Simulation summary

Ba₃Hf₃Sb₅P [Cm, monoclinic]; SevenNet-l3i5 (machine-learned potential); heat of formation -0.8 eV atom⁻¹
ordered In₀.₅Al₀.₅P [P-4m2, tetragonal], ε_biax = +1% in the (001) plane; mBJ; theoretical band gap Eg 2.4 eV [experimental value: In0.5Al0.5P (alloy, F-43m): smallest direct gap = 2.61 eV (film, 6e+17 carriers per cm³, p-type cladding layer in laser structure, photoreflectance)]
SrCu₂P₄ [I4/mmm, tetragonal]; PBEsol; electrical resistivity at 300 K 68 μΩ cm
BaCoNiAs2 [I-4m2]; HSE06 (remark: doubtful: it relaxed to a cell whose proportions differ from the given one's by over 8%); theoretical band gap Eg 0.0 eV
CsRb2KI4 [Cmmm]; r2SCAN; average distance from Cs to its 6 nearest neighbors 3.840 angstrom
Pt3In [P63/mmc]; r2SCAN+SOC; density of states within about 0.2 eV of the Fermi energy 0.778 states/eV per atom; relative total energy (Pm-3m phase taken as zero) 53.74 meV atom⁻¹
Y6Al2C [Fm-3m]; HSE06; theoretical band gap Eg 0.0 eV
zircon-type ScVO₄ [I4₁/amd, tetragonal]; SCAN; theoretical band gap Eg 3.1 eV [experimental value: optical gap = 3.49 eV (77 K, lowest band of the luminescence excitation spectrum)]
BaAsO₃ [Fm-3m, cubic]; SCAN; theoretical Eg (direct) 1.930 eV
Cd2ZrO4 [Pbam]; r2SCAN+D3(BJ)-ATM (remark: doubtful); harmonic mean of the directional hole effective masses 1.179 m0
Rh₂In₃ [P-3m1, trigonal]; r2SCAN; volume per atom 19 Å^3/atom
CuAl₃ [P-3m1, trigonal]; WC; density of states within about 0.2 eV of the Fermi energy 0.305 states/eV per atom; average Fermi velocity 10.85 10⁵ m/s
CoIn₄ [Ccce, orthorhombic], fixed CoSn₄ cell; PBEsol; mean distance to the closest neighbouring atom 2.634 angstrom; mean In-site bond distance (CN = 9) 3.022 angstrom
PbZn₃S₄ [P-43m, cubic]; GLLB-SC; harmonic mean of the directional hole effective masses 0.966 m0
CaMgPH [R-3m, rhombohedral], ε_biax = +2% in the (11-20) plane; PBEsol+D3(BJ); theoretical band gap Eg 1.2 eV
TlSbF₄ [C2, monoclinic], ε_biax = -1% in the (001) plane; HSE06; volume per atom 22 Å^3/atom [experimental value: unstrained TlSbF4 (P21/c): volume = 18.04 Å³/atom (diffraction)]
HfRuTiSi2 [I-4m2], on the lattice of HfRuNiSi2; PBEsol; lowest zone-center optical phonon frequency (negative if imaginary) 128.0 cm^-1
Hf₂ZrN₂ [R-3m, rhombohedral]; HSE06; theoretical band gap Eg 0.0 eV
Be4SO3 [Cm]; PBEsol; electron effective mass 0.52 m0
Ga₂CS [I-42d, tetragonal]; PET-OMAD-S (machine-learned potential); volume per atom 16 Å^3/atom
ZnTa₂O₆ [C2/m, monoclinic]; HSE06; theoretical Eg (direct) 5.730 eV [experimental value: ZnTa2O6 (Pbcn): band gap = 4.36 eV]
In2AlP2As [I-4m2]; r2SCAN; harmonic mean of the directional hole effective masses 0.208 m0
Cs3CuF6 [P-1]; HISS (remark: doubtful); electron effective mass 2.68 m0
LiCd₂AlSe₄ [I-4, tetragonal], under 2 GPa pressure; r2SCAN (remark: without LO-TO splitting); highest Γ-point phonon frequency 395 cm^-1